Computed values

| Formula | Space group | Functional | Remark | Enthalpy of formation [eV atom⁻¹] | expt. |
|---|---|---|---|---|---|
| In2GaAlO6 | Cm | DFT (PBEsol) | - | -2.0 | - |
| Zn₄SSe₃ | Cm | PET-MAD-S 1.6 (machine-learned potential) | - | -0.9 | - |
| LuFeAl₂O₆ | R32 | r2SCAN meta-GGA | not the ground state; doubtful: it includes the strain energy of another functional's geometry | -3.0 | - |
| CoCuIn | P3m1 | RPBE | doubtful: it includes the strain energy of another functional's geometry | 0.3 | - |
| breithauptite (nickel monoantimonide) | P6₃/mmc | PET-OMat-S (machine-learned potential) | - | -0.3 | formation enthalpy = -70.6 kJ/mol (give or take 0.019, at 298 K, by direct synthesis calorimetry) |
| tetragonal scheelite NaO₄I | - | DFT-LDA | - | -0.8 | formation enthalpy = -429.3 kJ/mol (298.15 K) |
| Pb₂SbTaO₆ | Amm2 | DFT (PBEsol) | - | -1.7 | - |
| AlBAs₂ | P6̄m2 | r2SCAN+rVV10 | doubtful: it includes the strain energy of another functional's geometry | 0.6 | - |